Calculated properties

We ran an estimate of Ce³⁺'s light (PBEsol ΔSCF and a learned potential's force constants, scaled to measurement) on BaSrSiS4 (space group P2_1/m) and found that its estimated energy of Ce³⁺'s 5d-4f emission is 2.62 eV.
When Lu4Al2O9 (space group P21/c) (ion: Li, by: interstitial, directions: 1) is calculated with HSE06 (on a learned potential's structures, which DFT didn't relax again where its forces were small, with any size correction from that potential's own relaxations, and in HSE06's lattice), the migration barrier for interstitial Li along the easiest path, by HSE06 is 0.832 eV.
When InRe4C14O14I3 (space group P-1) is calculated with r2SCAN+rVV10, the formation energy is -0.7 eV/atom.
When B4C (space group Cm) is calculated with HSE06, the calculated least direct gap is 4.14 eV. Experimentally, B4C (icosahedral, R-3m) has a band gap of 2.0 eV.
We ran r2SCAN+U with independent particles and HSE06's gap, at 589 nm on CaMnGeO4 (space group Pnma) (gap: HSE06, wavelength: 589, thickness: 500) and found that its refractive index at 589 nm, if that lies below the direct gap is 1.80 and its birefringence at 589 nm, if that lies below the direct gap is 0.063.
We ran a search for surface states (r2SCAN) on Ba3Sn2O7 (space group I4/mmm) and found that its calculated reach of empty surface states into the gap is 0.00 eV, its calculated reach of filled surface states into the gap is 0.11 eV and its calculated part of the gap that surface states fill is 0.11 eV.
When RbNbSBr4 (space group P4/n) is calculated with r2SCAN, the volume is 37 Å³/atom.
We ran HSE06 on Rb2W2O7 (space group P2_1/c) and found that its calculated least direct gap is 4.59 eV, its density is 6.23 g/cm³ and its energy above competing phases is -7 meV/atom.
When a (112) slab of YPaO4 (space group I4_1/amd) is calculated with the study of adsorption in HSE06+D4 (starting from r2SCAN's structures), the adsorption energy of CO by HSE06+D4 is -0.35 eV.
We ran r2SCAN on Ti6Al7 (space group P4/m) and found that its calculated band gap is 0.0 eV.
We ran r2SCAN on MnPd5Si (space group P4/mmm) and found that its density is 9.70 g/cm³, its energy above competing phases is 3 meV/atom, its cohesive energy is 4.59 eV/atom and its states at Fermi level is 0.31 per eV per atom.
When a (001) slab of DyFe2Al2B (space group P4/mmm) is calculated with r2SCAN (remark: on (001), next to Al and Dy), the energy of CH4's fragments side by side in r2SCAN is -1.03 eV.